Simulation summary

Task: estimate the TPSS result for SiO2 [I41/amd] (at 9 GPa) (remark: doubtful: it includes the strain energy of another functional's geometry).
Answer: enthalpy relative to the P3121 phase -15.15 meV/atom

Q: What does GGA-PBEsol give for BaMnSb₂ (barium manganese antimonide) [I4/mmm] (uniaxial strain ε = +1.5% along [110])?
A: The largest on-site spin moment is 3.633 Bohr magnetons, the energy relative to the unstrained structure is 1.462 meV/atom and the uniaxial normal stress (compression negative) is 1.081 GPa.
Measurements on BaMnSb2 (I4/mmm) find an ordered moment of 3.95 μB (for Mn, at 4 K, by neutron diffraction, on a single crystal).

Q: What does GGA-PBEsol give for RuNiGe₂ (ruthenium nickel germanide) [P2₁]?
A: The V/N is 13.2 Å^3/atom.

Q: What does GGA-PBEsol give for Pb₂FeBiO₆ (lead iron bismuth oxide) [P4/mmm]?
A: The magnetic moment is 0.37 μB per atom.

Q: What does GGA-PBE give for Zn₂SSe [P3m1]?
A: The low-frequency dielectric constant is 9.9.

Q: What does GGA-PBEsol give for CsRbZrI₆ (cesium rubidium zirconium iodide) [F4̄3m]?
A: The bulk modulus B is 11 GPa.

Q: What does PET-OMat-S (machine-learned potential) give for HgZnSeTe [Pmm2]?
A: The V/N is 30.0 Å^3/atom.

Task: estimate the RPBE result for RbYCr₂O₆ (rubidium yttrium chromium oxide) [P4/mmm].
Answer: magnetic moment 0.40 μB per atom